Simulation summary

We ran optB88-vdW on orthorhombic Al$_3$B$_5$N$_8$ (#44) and found that its calculated minimum direct band gap is 1.989 eV.
We ran HSE06+D3(BJ) on SrZn2N2 (P-3m1) and found that its calculated minimum direct band gap is 1.506 eV. Experimentally, it has a band gap of 1.6 eV (powder).
When monoclinic Pb$_2$TeO$_5$ (#15) is calculated with PW91, the calculated minimum direct band gap is 2.292 eV.
When Al2PAs (P3m1) (+1% uniaxial strain along [11-20]) is calculated with PBE, the calculated minimum direct band gap is 2.187 eV.
We ran LAK on SrPbTi2O6 (I-42m) (at 16 GPa) and found that its calculated minimum direct band gap is 2.431 eV.
We ran LDA on tetragonal SrTiN$_2$ (#129) and found that its calculated minimum direct band gap is 0.672 eV. Measurements on it find a band gap of 1.63 eV (polycrystal, optical absorption edge).
We ran PBE on La2YLuO6 (Pm) and found that its calculated minimum direct band gap is 4.150 eV.
We ran PBEsol on tetragonal In$_2$AlSb$_3$ (#119) (+1% biaxial strain parallel to (001), zero out-of-plane strain) (remark: doubtful: the gap is so narrow that the bands may be crossed or inverted) and found that its calculated minimum direct band gap is 0.079 eV.
We ran HSE06@PBE on hexagonal AlBNP (#187) (under biaxial strain of -0.75% in the (0001) plane) and found that its calculated minimum direct band gap is 1.479 eV.
We ran HSE06@PBE on trigonal PbSiC$_2$ (#156) and found that its calculated minimum direct band gap is 1.153 eV.
When tetragonal GaIn$_2$P$_3$ (#119) is calculated with PBEsol, the calculated minimum direct band gap is 0.840 eV.
We ran PBE+SOC on trigonal AlInN$_2$ (#156) and found that its calculated minimum direct band gap is 0.978 eV. In the lab, Al0.5In0.5N (alloy, wurtzite, P63mc) shows an optical gap of 2.56 eV (film, sputtered on sapphire, degenerate n-type 10^20-10^21 cm-3, Burstein-Moss shifted).
When orthorhombic NaLaTi$_2$O$_6$ (#38) (+2.4% biaxial strain parallel to (010), zero out-of-plane strain) is calculated with PBE, the calculated minimum direct band gap is 2.470 eV.
When chalcopyrite AgGaS$_2$ (#122) (under biaxial strain of +2% in the (001) plane) is calculated with PBE, the calculated minimum direct band gap is 0.842 eV. Experimentally, unstrained AgGaS2 (chalcopyrite, I-42d) has a band gap of 2.73 eV (300 K).
We ran GFN1-xTB (tight binding) on orthorhombic SiGe$_7$ (#38) (uniaxially strained by -1% along [010]) (remark: doubtful: the gap is so narrow that the bands may be crossed or inverted) and found that its calculated minimum direct band gap is 0.110 eV.
When RbCl (P63/mmc) is calculated with PBE, the calculated minimum direct band gap is 4.629 eV. In the lab, RbCl (Fm-3m) shows a band gap of 8.29 eV.